## monoclinic Cu₂CdSiO₃Se [Cm, #8]
DFT-r2SCAN results
mean distance from the O site to its 4 nearest neighbours: 2.041 Å

## orthorhombic Fe₆Al₃V₂Si [Cmmm, #65]
DFT-PBEsol results
remark: doubtful: the average over energy may be far from the value at the Fermi level itself, and can even change the other way
density of states within about 0.4 eV of the Fermi level: 0.612 states/eV per atom

## cristobalite-type AlPO4 [I-4]
PET-MAD-S 1.6 (machine-learned potential) results
volume: 15.5 Å³/atom
experiment: AlPO4 (P3121): volume 12.86 Å³/atom (diffraction)

## CrB-type YSi, +1.6% strain applied along the [100] axis
OFR2 results
volume: 21.5 Å³/atom

## Ti6AlGaC2 [Fm-3m]
DFT-HSE06 results
remark: doubtful: it includes the strain energy of another functional's geometry
formation energy: -0.70 eV/atom

## cubic LiMgHgP [F-43m, #216]
DFT-PBEsol results
Poisson's ratio (Hill average): 0.334
longitudinal speed of sound in a polycrystal: 3.719 km/s
transverse speed of sound in a polycrystal: 1.857 km/s
elastic Debye temperature: 237.9 K

## cubic Nb₆VAl [Pm-3, #200]
r²SCAN+D3(BJ)+SOC results
volume: 17.0 Å³/atom

## tetragonal Sr₂In₂O₅ [P4/mmm, #123]
DFT-r2SCAN results
remark: without LO-TO splitting
highest zone-center phonon: 734 cm-1